Computed values

1. RhCuGa2 (space group I-4m2): PBEsol calculated band-gap energy 0.0 eV
2. WMoSSe3 (space group Pmn21): HISS calculated band-gap energy 1.4 eV
3. ZrS2 (space group R-3m): optB88-vdW calculated band-gap energy 0.7 eV [experimental value: ZrS2 (C6, P-3m1): band gap 1.68 eV (indirect)]
4. Sr8BaLaZn2 (space group I4/mmm): HSE06 calculated band-gap energy 0.0 eV
5. Cu2MnTiS2Se2 (space group Fmm2): r2SCANh (remark: not the ground state) calculated band-gap energy 1.4 eV
6. CaO2 (space group Pna21): HSE06 calculated band-gap energy 5.8 eV
7. potassium aurate (space group C2/m): RS-DDH calculated band-gap energy 3.8 eV
8. BaSrCa2Sb2O (space group I4mm), ε_biax = -1.2% in the (001) plane: PBEsol0 calculated band-gap energy 1.8 eV
9. Ga2B4As3Sb3 (space group P3m1), ε_biax = +2% in the (0001) plane: M08-SO calculated band-gap energy 2.9 eV
10. Ba4SbCl5 (space group Immm): PBEsol0+SOC calculated band-gap energy 2.4 eV
11. GaN (space group R3m): HSE06 calculated band-gap energy 3.1 eV [experimental value: GaN (wurtzite, P63mc): band gap 3.42 eV]
12. Ca3ZnAl3Ge2 (space group P-62m): HISS+SOC calculated band-gap energy 0.0 eV
13. Y3Ni2Au (space group P4/mmm): HISS calculated band-gap energy 0.0 eV
14. CaYRu2Si2 (space group P4mm): HSE06 calculated band-gap energy 0.0 eV
15. Mn2Co3Ga (space group Cmmm): PBEsol+DMFT calculated band-gap energy 0.0 eV
16. Li2CaPbBr6 (space group R3): r2SCAN calculated band-gap energy 4.1 eV
17. BaMg3C4N8 (space group R-3m): GW (G0W0@r2SCAN) calculated band-gap energy 5.0 eV
18. cesium magnesium trichloride (space group Pm-3m), at the lattice parameters of CsCdCl3: HSE06 calculated band-gap energy 4.9 eV [experimental value: unstrained CsMgCl3 (P63/mmc): band gap 8.5 eV]
19. BP (space group P-6m2), -3% uniaxial strain along [1-100]: LDA calculated band-gap energy 0.5 eV [experimental value: unstrained BP (F-43m): band gap 2.1 eV]
20. MgSc3Ru2 (space group P4/mmm): HISS+SOC calculated band-gap energy 0.0 eV
21. magnesium cyanamide (space group Pnma), pressure: 3 GPa: PBEsol calculated band-gap energy 4.3 eV
22. CuGa7 (space group Fm-3m), at the lattice parameters of AgGa7: HSE12 calculated band-gap energy 0.0 eV
23. rock salt gallium(III) arsenide (space group Fm-3m): HSE06 calculated band-gap energy 0.0 eV [experimental value: GaAs (zincblende, F-43m): band gap 1.42 eV (298 K)]
24. palladium monogermanide (space group P213), pressure: 15 GPa: HSE12s calculated band-gap energy 0.0 eV
25. Zr2TiCo6Sn3 (space group Immm): PBEsol calculated band-gap energy 0.0 eV
26. stannite Cu2HgSiTe4, uniaxial [100] strain of +0.8%: PBEsol (remark: doubtful: the gap is so narrow that the bands may be crossed or inverted) calculated band-gap energy 0.0 eV
27. Ti2SiGe3 (space group C2): PBEsol calculated band-gap energy 0.0 eV
28. Cu3Zn (space group Pmm2): HSEsol calculated band-gap energy 0.0 eV
29. Y2Sc2CSn2 (space group I4/mmm): LDA calculated band-gap energy 0.0 eV
30. NbPtAl2 (space group P4/mmm), uniaxial [001] strain of -1.5%: HISS calculated band-gap energy 0.0 eV
31. CsKNaAs (space group P-3m1), at the lattice parameters of CsKNaP: DSH calculated band-gap energy 1.1 eV
32. Cu2Ge4Sb5As (space group Cm): HSE06 calculated band-gap energy 0.0 eV